DFT results

1. Cr₂SbO₆ [P4₂/mnm, #136]: r²SCAN+U E_form -2.02 eV/atom
2. CsLiZn₂Br₆ [I4/mcm, #140]: r²SCAN+rVV10 E_form -1.36 eV/atom
3. YNiP [Pnma]: GGA-PBE E_form -1.14 eV/atom
4. tetragonal zircon BiVO4 [I41/amd]: r²SCAN volume 14.3 Å3/atom; vs measured: volume = 14.63 Å³/atom (diffraction)
5. LiEuCl₃ [Pnma, #62]: r²SCAN mass per unit volume 3.95 g/cc, formation energy with respect to competing phases 1 meV/atom, E_coh 4.01 eV/atom
6. sodium yttrium carbonate [R3̄, #148]: r²SCAN E_form -2.28 eV/atom
7. CuCl [P63]: r²SCAN E_form -0.53 eV/atom; vs measured: CuCl (F-43m): formation enthalpy = -135 kJ/mol (298 K)
8. Gd₂Pt₂Zn [Cmmm, #65]: r²SCAN maximum local magnetic moment 7.10 μ_B, μ_0M_s 0.00 T, Fermi-level spin polarization magnitude 0.0 %, FM stabilisation energy against the most favourable competing order -6 meV per magnetic atom